DFT results

Mg3PN [Pm-3m]; r2SCAN; atomic volume 14.2 Å^3/atom
LiAgSn2Si3As6 [I222]; HSE06; calculated direct gap Eg^dir 1.06 eV
U2Cr2C3 [C2/m]; r2SCAN; lowest optical phonon frequency at Γ 104 cm⁻¹; maximum zone-center phonon frequency without the nonanalytic correction 743 cm⁻¹
Li2SiS3 [Cmc2_1]; r2SCAN; calculated band-gap energy 3.47 eV
silicon ditelluride [P2_1/c]; r2SCAN; modulus of rigidity (G) 6 GPa; elastic modulus (E) 14 GPa
LiMgIrSn [F-43m]; r2SCAN+rVV10; optical transmission window width above the lowest-energy plasmon 0.00 eV; energy width of the hyperbolic regime 0.00 eV; C* (CIE L*C*h) 1; lightness L* 72; colour coordinate a* -1; b* value 1
Ru4ZnSi3 [P4/nbm]; r2SCAN; modulus of rigidity (G) 117 GPa; elastic modulus (E) 305 GPa
MgO [Fm-3m], temperature: 300, grain: 20; Boltzmann equation in r2SCAN; Tr(κL)/3 at 300 K from DFT (r2SCAN) and the Boltzmann transport equation 57.99 W m-1 K-1; r2SCAN BTE phonon thermal conductivity κph in the direction of poorest heat conduction at 300 K 57.99 W m-1 K-1; r2SCAN Boltzmann-transport lattice thermal conductivity anisotropy (highest/lowest direction) at 300 K 1.00; mean relative spectral width of the phonon modes at 300 K from Boltzmann transport theory at the r²SCAN level 0.72 %; relative coherence contribution to the lattice thermal conductivity at 300 K (BTE, r2SCAN) 0.40 %; isotropically averaged lattice contribution to the thermal conductivity for a crystallite size of 20 nm at 300 K (DFT, r2SCAN) 20.0 W m-1 K-1; vs lab value: thermal conductivity = 37.7 W/(m K) (298 K)
BiFe2SbO6 [R3]; r2SCAN+U; modulus of rigidity (G) 31 GPa; elastic modulus (E) 82 GPa
CuAl3 [P4/mmm]; PBEsol; formation energy -0.10 eV/atom
BaSr2SnS4 [Cm]; r2SCAN+rVV10; bulk elastic modulus 43 GPa
BiAsO4 [I41/a]; r2SCAN+rVV10; calculated band-gap energy 3.50 eV
(211) CsCu3S3 surface [Pm-3n]; r2SCAN; E_surf 0.37 J/m²
BaPt2Au [R-3m]; PBEsol; modulus of rigidity (G) 29 GPa; elastic modulus (E) 77 GPa
As2O2S [P1]; r2SCAN+rVV10; formation energy -0.91 eV/atom
ZnBeTe2 [I-42d], temperature: 300; HSE06; largest principal value of the lattice thermal conductivity tensor at 300 K (HSE06, phonon BTE) 16.49 W m-1 K-1; Tr(κL)/3 of the isotope-pure crystal at 300 K from the phonon Boltzmann equation with HSE06 17.13 W m-1 K-1; four-phonon scattering rate normalized to the total rate for heat-carrying phonons at 300 K (BTE at the HSE06 level) 9.2 %; thermal-conductivity-weighted median phonon mean free path at 300 K from HSE06 BTE calculations 185.1 nm; lattice thermal conductivity κa at 300 K (Boltzmann transport, HSE06 hybrid functional) 16.49 W m-1 K-1; κL along b at 300 K (BTE, HSE06) 16.49 W m-1 K-1
MnFeO2 [P-4m2], temperature: 300; Boltzmann equation in r2SCAN+U (remark: without scattering by spins); directionally averaged κL at 300 K (BTE, r2SCAN+U) 9.07 W m-1 K-1; lowest directional κL at 300 K (r2SCAN+U, phonon BTE) 7.90 W m-1 K-1; r2SCAN+U Boltzmann-transport phonon thermal conductivity anisotropy factor (highest/lowest direction) at T = 300 K 1.22
GaAlSe3 [P-3m1]; r2SCAN+rVV10; formation energy -0.82 eV/atom
Ca2Rh3In [R-3m], spin-orbit: if heavy; anisotropic Eliashberg theory in r2SCAN; Tc (anisotropic Eliashberg, r2SCAN, any SOC correction included) 1.1 K
Si2OS3 [P-4n2]; r2SCAN+rVV10; bulk elastic modulus 23 GPa
lithium cyanamide [I4/mmm]; r2SCAN; atomic volume 11.7 Å^3/atom; vs lab value: volume = 11.78 Å³/atom (diffraction)
RuBe2Si [Fm-3m]; r2SCAN; magnetic moment per atom 0.00 Bohr magnetons per atom
MgGe3N4 [P2_12_12_1]; r2SCAN+rVV10 with the gap of HSE06, with independent particles; extinction coefficient k of the film at 193 nm 1.11; film RI at 193 nm 2.59
BaThTe3 [Cmcm], temperature: 300; Boltzmann equation in PET-MAD, on a structure that the potential relaxed and DFT didn't; ratio of coherences' conductivity κC to total lattice thermal conductivity at 300 K (Boltzmann equation, machine-learned force field) 5.00 %; proportion of heat-carrying phonon scattering due to 4-phonon interactions at 300 K (Peierls-Boltzmann equation, machine-learning force field) 12.0 %; phonon mean free path at 50% cumulative lattice thermal conductivity at 300 K (BTE, machine-learning potential) 14.9 nm; aa component of the lattice thermal conductivity tensor at 300 K (phonon Boltzmann equation, ML interatomic potential) 2.39 W m-1 K-1; lattice contribution to the thermal conductivity along b at 300 K (Boltzmann transport, ML interatomic potential) 0.92 W m-1 K-1; lattice thermal conductivity κL in the c direction at 300 K from the phonon BTE with a machine learning interatomic potential 1.96 W m-1 K-1
MgGa2O4 [P4122]; r2SCAN; bulk elastic modulus 198 GPa; vs lab value: MgGa2O4 (spinel, Fd-3m): bulk modulus = 192 GPa (single crystal, 298 K, derived from measured elastic stiffnesses)
OsIr2ZnGa2Ge2 [Pnn2]; r2SCAN; magnetic moment per atom 0.00 Bohr magnetons per atom
potassium hexafluoronickelate(IV) [P-3m1]; r2SCAN; density ρ 3.28 g cm⁻³; formation energy with respect to competing phases -72 meV atom⁻¹; cohesive energy Ec 3.76 eV/atom
GeNBr [Pca2_1]; Meep, on r2SCAN with the gap of HSE06; extinction ratio of the wire-grid polariser at a wavelength of 193 nm 21.3 dB; transmittance of the wire-grid polariser at a wavelength of 193 nm 37 %
nitrogen trifluoride [P6_3mc]; r2SCAN; atomic volume 15.1 Å^3/atom
TaC [P63/mmc], (10-10) surface; r2SCAN; E_surf 2.23 J/m²; vs lab value: TaC (phase not stated): mean surface energy = 1.29 J/m² (1373 K)
NaNi2O4 [P2_1/m], temperature: 300; Boltzmann equation in PET-OMat, on a structure that the potential relaxed and DFT didn't; mean LTC at 300 K (phonon Boltzmann equation, machine-learned force field) 9.72 W m-1 K-1; κph at 300 K along the most thermally conductive direction, from the BTE using a machine learning potential (MLP) 15.81 W m-1 K-1; lowest directional lattice thermal conductivity at 300 K from the Boltzmann transport equation with a machine-learning interatomic potential 2.59 W m-1 K-1; lattice thermal conductivity anisotropy ratio κ_max/κ_min at 300 K (BTE, machine-learned potential) 6.10; directionally averaged lattice thermal conductivity κL of the isotopically pure crystal at 300 K from the phonon BTE with an ML potential 9.89 W m-1 K-1; average phonon linewidth-to-frequency ratio at 300 K from the Boltzmann transport equation with a machine-learned interatomic potential 1.41 %
tungstenite (tungsten disulfide) [P6_3/mmc]; HSE06; calculated direct gap Eg^dir 2.24 eV; vs lab value: smallest direct gap = 2.0 eV (300 K, A exciton transition energy, exciton binding not added)